Simulation summary

Calculations on La₂YBiTe₂ [Imm2, No. 44] (-2.4% uniaxial strain along [001]) with PET-OMat-S (machine-learned potential) yield a volume of 33.2 Å³/atom. With optPBE-vdW, we obtain for CaCd [Pnma, No. 62] (on the lattice of CaZn) a density of electronic states g(E) within roughly 0.2 eV on either side of the Fermi level of 0.796 states/eV per atom. Calculations on CrNi₂Al [P4₂/mmc, No. 131] with DFT-r2SCAN yield a density of electronic states g(E) within roughly 0.4 eV on either side of the Fermi level of 0.683 states/eV per atom, a spin polarization around the Fermi energy of 15.18 %, a highest spin magnetic moment among all atomic sites of 3.295 Bohr magnetons and an energy difference ΔE with respect to the Fm3̄m ordered configuration of 50.63 meV atom⁻¹. With LAK, we obtain for La2NiSnO6 [P4/mmm] (at 1.5 GPa) a highest spin magnetic moment among all atomic sites of 1.702 Bohr magnetons. Calculations on Mg₂AgF₅ [Cmcm, No. 63] with PBE0-1/3 yield a compression modulus of 74 GPa. With DFT-HSE06, we obtain for Sr₂CrTaO₆ [I4/m, No. 87] (remark: not the ground state) a calculated energy band gap of 3.76 eV. With DFT-PBEsol, we obtain for Mn₂Hf₂CSi₂ [I4/mmm, No. 139] a heat of formation of -0.68 eV/atom. With DFT-r2SCAN, we obtain for Lu₄AsTe₃ [Cmmm, No. 65] (at 1.5 GPa) a volume change of -2.027 %. With DFT-r2SCAN, we obtain for Ca2MnSbO6 [C2/m] (remark: not the ground state) a directional harmonic mean hole mass ⟨1/m_h*⟩⁻¹ of 1.419 m_e and a highest spin magnetic moment among all atomic sites of 3.434 Bohr magnetons. With DFT-r2SCAN, we obtain for MgCd₄Zn₂Te₇ [Imm2, No. 44] (+2% uniaxial strain along [100]) a calculated minimum direct band gap of 1.371 eV. With DFT-r2SCAN, we obtain for Ta₂Se₃ [P2₁/m, No. 11] (+0.75% biaxial strain in the (100) plane) a volume of 20.5 Å³/atom. Calculations on La₂Fe₄AsPN₂ [Amm2, No. 38] (spins ferromagnetic) with DFT-HSE06 (remark: doubtful: it relaxed to a cell whose proportions differ from the given one's by over 8%) yield a magnetic moment of 1.39 μB/atom. With SOGGA, we obtain for Ti3Re8Al [P3m1] (remark: doubtful: the average over energy may be far from the value at the Fermi level itself, and can even change the other way) a density of electronic states g(E) within roughly 0.4 eV on either side of the Fermi level of 0.817 states/eV per atom. Calculations on ordered In₀.₇₅Ga₀.₂₅As₀.₂₅Sb₀.₇₅ [R3m, No. 160] with AM05 yield a calculated energy band gap of 0.00 eV. Calculations on spinel Li₂MoO₄ with LC-ωPBE yield a calculated energy band gap of 11.23 eV. Calculations on Ni₈Bi₂P [Immm, No. 71] with PBEsol+DMFT yield a maximum dynamically screened moment of a d shell in the paramagnetic state of 0.156 Bohr magnetons, a maximum short-time (τ = 0) d-shell moment of 0.985 Bohr magnetons and a quasiparticle mass enhancement of 1.518. With MACE-MPA-0 (machine-learned potential), we obtain for Ce₂CuRuSi₂ [P4̄m2, No. 115] (remark: without LO-TO splitting) a highest-frequency Γ mode without LO–TO splitting of 268 1/cm. With DFT-PBEsol, we obtain for Zr₁₀CrW [P1̄, No. 2] (-1.6% biaxial strain in the (001) plane) a density of electronic states g(E) within roughly 0.4 eV on either side of the Fermi level of 1.349 states/eV per atom, an E(ε) − E(0) of 5.469 meV atom⁻¹ and a mean in-plane stress (negative in compression) of -2.645 GPa. Calculations on MgSc₃Cu₂ [P4/mmm, No. 123] with PET-OMat-S (machine-learned potential) yield an arithmetic mean of the Voigt and Reuss shear moduli of 27.33 GPa, a VRH Young's modulus of 70.97 GPa, a C11 of 104.9 GPa, a C12 of 47.08 GPa, a C13 of 52.63 GPa and a C33 of 54.35 GPa. With HSE12s, we obtain for Ir3Co [I4/mmm] (-2% uniaxial strain along [001]) a calculated energy band gap of 0.00 eV. Calculations on Hf₂Zr₄RuSn₂ [Amm2, No. 38] with DFT-r2SCAN yield a Debye temperature Θ_D from the average sound velocity of 288.8 K. When unstrained BiVO4 (I41/amd) is measured, the volume is 14.63 Å³/atom (diffraction). Calculations on tetragonal zircon BiVO4 [I41/amd] (+1.5% uniaxial strain along [001]) with DFT-r2SCAN yield a volume of 14.4 Å³/atom. Calculations on Ta2ReS4Se2 [P3m1] with HSE06+D3(BJ) (remark: doubtful) yield a volume of 18.9 Å³/atom. With r2SCAN+D3(BJ), we obtain for W₂TiS₂Se₄ [P3m1, No. 156] a volume of 20.6 Å³/atom.